Ga6AlN3As4 in Imm2 by HSE06 → calculated smallest direct gap 0.457 eV
AgNbO3 in R-3 by HSE06 → calculated smallest direct gap 3.963 eV [observed: AgNbO3 (Pbcm): optical gap = 2.8 eV (roughly, at an unstated temperature, by optical absorption, on a polycrystal)]
alpha-carbon monoxide by LDA → calculated smallest direct gap 5.216 eV
pyrite-type GeN2 by PBEsol → calculated smallest direct gap 2.879 eV
Ti2TeSe6 in C2/m by HSE06 → calculated smallest direct gap 0.691 eV
Mg3TeSe2 in Immm, -1% biaxial strain in the (010) plane by RS-DDH → calculated smallest direct gap 1.680 eV
strontium titanate (SrTiO3) in R3m by HSE06 → calculated smallest direct gap 3.781 eV [observed: SrTiO3 (cubic perovskite, Pm-3m): smallest direct gap = 3.77 eV (single crystal, 300 K, spectroscopic ellipsometry)]
zinc chloride (ZnCl2), atomically thin sheet, +0.75% biaxial strain in its plane by HSEsol → calculated smallest direct gap 6.173 eV
Ga5Sb3Se3 in Pmm2 by HSE06 → calculated smallest direct gap 0.810 eV
Sn6SSeTe4 in P-3m1, on the lattice of Ge6SSeTe4 by HSE06 (remark: doubtful: the k-points may have missed a band edge, or a crossing of bands) → calculated smallest direct gap 0.221 eV
Sr3Ga3Ge2TaO14 in P321, +3% biaxial strain in the (0001) plane by HSE06 → calculated smallest direct gap 5.244 eV, energy relative to the unstrained cell 11.74 meV/atom, mean in-plane stress, positive in tension 4.431 GPa
PbBi2S4 in Cmcm by PBE0 → calculated smallest direct gap 2.234 eV, median energy of the optical transitions 4.248 eV
Rb2TiBr4I2 in C2/m by PBEsol → calculated smallest direct gap 1.141 eV
C6H10Cl4N4Sn in P-1, at 1 GPa by DD-r2SCANH → calculated smallest direct gap 3.698 eV
Li2MgSiS4 in I-4, -1% biaxial strain in the (001) plane by HSE06 → calculated smallest direct gap 4.767 eV, energy relative to the unstrained cell 0.582 meV/atom, mean in-plane stress, positive in tension -0.443 GPa
C5FeO5 in C2/c, at 0.5 GPa by HSE06+D3 → calculated smallest direct gap 4.895 eV
InGa6As7 in R3 by HISS → calculated smallest direct gap 1.464 eV, hole mass (harmonic mean over directions) 0.140 m_e
C3H5N3O4 in Cc, at 6 GPa by HSE06+D3(BJ) → calculated smallest direct gap 4.699 eV
RbYIn2Br6 in R3 by revPBE0 → calculated smallest direct gap 4.991 eV
Cd2OSe in I-42d, at 4 GPa by HSE06 → calculated smallest direct gap 0.943 eV
C14H10N4O4 in P-1, at 2 GPa by rVV10 → calculated smallest direct gap 2.370 eV
Pb3GeO8 in P2 by M06-2X → calculated smallest direct gap 4.073 eV
brannerite-type zinc metavanadate in C2/m by HSE06 → calculated smallest direct gap 3.680 eV [observed: smallest direct gap = 2.6 eV (powder, diffuse reflectance)]
H8NC3Cl in P21/c, -1.2% uniaxial strain along [010] by HSE06 → calculated smallest direct gap 7.152 eV, hole mass (harmonic mean over directions) 3.398 m_e